{"compound": "tetragonal N2YZr", "space_group": "P4/mmm", "method": "AM05", "remark": "without LO-TO splitting", "ω_max(Γ) [cm-1]": 518}
{"compound": "cubic Cu4PtU", "space_group": "F-43m", "method": "PBEsol", "remark": "without LO-TO splitting", "ω_max(Γ) [cm-1]": 328}
{"compound": "tetragonal CFN", "space_group": "I4mm", "system": "at 4 gigapascals", "method": "rVV10", "remark": "without LO-TO splitting", "ω_max(Γ) [cm-1]": 2288}
{"compound": "cubic Ba4Co", "space_group": "Pm-3m", "method": "PBEsol", "remark": "without LO-TO splitting", "ω_max(Γ) [cm-1]": 94}
{"compound": "W2MoSi5C8", "space_group": "R3m", "method": "PET-OMAD-S (machine-learned potential)", "remark": "without LO-TO splitting", "ω_max(Γ) [cm-1]": 829}
{"compound": "cubic MgPt2Ta", "space_group": "Fm-3m", "method": "MACE-MPA-0 (machine-learned potential)", "remark": "without LO-TO splitting", "ω_max(Γ) [cm-1]": 260}
{"compound": "cubic CoMgMnPt", "space_group": "F-43m", "method": "HSE06", "remark": "without LO-TO splitting", "ω_max(Γ) [cm-1]": 288}
{"compound": "cubic InMnNb6", "space_group": "Pm-3", "method": "PBEsol", "remark": "without LO-TO splitting", "ω_max(Γ) [cm-1]": 277}
{"compound": "hexagonal SeTeTlY", "space_group": "P-6m2", "method": "PET-OMat-S (machine-learned potential)", "remark": "without LO-TO splitting", "ω_max(Γ) [cm-1]": 202}
{"compound": "tetragonal IrNi7", "space_group": "P4/mmm", "method": "PBEsol", "remark": "without LO-TO splitting", "ω_max(Γ) [cm-1]": 292}
{"compound": "tetragonal ordered W1.5Mo1.5Ni", "space_group": "P4mm", "method": "PBEsol", "remark": "without LO-TO splitting", "ω_max(Γ) [cm-1]": 257}
{"compound": "tetragonal Co5FeGe2", "space_group": "I4/mmm", "method": "MACE-MPA-0 (machine-learned potential)", "remark": "without LO-TO splitting", "ω_max(Γ) [cm-1]": 220}
{"compound": "Nb3Co4Ge2Si2", "space_group": "Immm", "method": "MACE-MPA-0 (machine-learned potential)", "remark": "without LO-TO splitting", "ω_max(Γ) [cm-1]": 427}
{"compound": "rhombohedral Hf5In2N3", "space_group": "R-3m", "method": "PET-OMat-S (machine-learned potential)", "remark": "without LO-TO splitting", "ω_max(Γ) [cm-1]": 518}
{"compound": "tetragonal AlMg6Zn", "space_group": "P4/mmm", "method": "PET-OMAD-S (machine-learned potential)", "remark": "without LO-TO splitting", "ω_max(Γ) [cm-1]": 272}
{"compound": "SnGeSb", "space_group": "P-3m1", "method": "PET-MAD-S 1.6 (machine-learned potential)", "remark": "without LO-TO splitting", "ω_max(Γ) [cm-1]": 238}
{"compound": "rhombohedral AlBGa3N5", "space_group": "R3m", "method": "PET-OMat-S (machine-learned potential)", "remark": "without LO-TO splitting", "ω_max(Γ) [cm-1]": 1078}
{"compound": "tetragonal AgAu2In", "space_group": "I4/mmm", "method": "HSE06", "remark": "without LO-TO splitting", "ω_max(Γ) [cm-1]": 137}
{"compound": "rhombohedral CdGaPSe", "space_group": "R3m", "method": "vdW-DF2", "remark": "without LO-TO splitting", "ω_max(Γ) [cm-1]": 285}
{"compound": "Li4NCl", "space_group": "R-3m", "system": "-1.5% biaxial strain in the (10-10) plane", "method": "PBEsol", "remark": "without LO-TO splitting", "ω_max(Γ) [cm-1]": 640}
{"compound": "tetragonal K2Na2PoSe", "space_group": "P4/nmm", "method": "HSE06", "remark": "without LO-TO splitting", "ω_max(Γ) [cm-1]": 205}
{"compound": "rhombohedral Al7As2P2Sb3", "space_group": "R3m", "method": "MACE-MPA-0 (machine-learned potential)", "remark": "without LO-TO splitting", "ω_max(Γ) [cm-1]": 403}
{"compound": "In2Si2O7", "space_group": "C2/m", "system": "+2% uniaxial strain along [001]", "method": "PBEsol", "remark": "without LO-TO splitting", "ω_max(Γ) [cm-1]": 1123, "experiment": "unstrained In2Si2O7 (C2/m): highest zone-centre phonon 1175 cm⁻¹ (infrared spectroscopy)"}
{"compound": "Fe4Pt3Co", "space_group": "C2/m", "method": "PET-OMat-S (machine-learned potential)", "remark": "without LO-TO splitting", "ω_max(Γ) [cm-1]": 233}
{"compound": "Mo2PdNiSi2", "space_group": "F-43m", "method": "PET-OMat-S (machine-learned potential)", "remark": "without LO-TO splitting", "ω_max(Γ) [cm-1]": 329}
{"compound": "tetragonal AlGa4La2Li3", "space_group": "P-4m2", "method": "PET-OMat-S (machine-learned potential)", "remark": "without LO-TO splitting", "ω_max(Γ) [cm-1]": 407}
{"compound": "cubic MoPt12", "space_group": "Im-3", "method": "EAM (force field)", "remark": "without LO-TO splitting", "ω_max(Γ) [cm-1]": 195}
{"compound": "monoclinic In2NbO8Sb", "space_group": "P2", "method": "CHGNet 0.3.0 (machine-learned potential)", "remark": "without LO-TO splitting", "ω_max(Γ) [cm-1]": 690}
{"compound": "tetragonal Co4Pd", "space_group": "I4/mmm", "method": "PET-OMat-S (machine-learned potential)", "remark": "without LO-TO splitting", "ω_max(Γ) [cm-1]": 244}
{"compound": "RbSbTe2", "space_group": "R3m", "method": "PET-OMat-S (machine-learned potential)", "remark": "without LO-TO splitting", "ω_max(Γ) [cm-1]": 147}
{"compound": "tetragonal AuCs4O2RbS", "space_group": "P4/mmm", "method": "PBEsol", "remark": "without LO-TO splitting", "ω_max(Γ) [cm-1]": 594}
{"compound": "La4InGaN2", "space_group": "P-6m2", "method": "PBEsol", "remark": "without LO-TO splitting", "ω_max(Γ) [cm-1]": 301}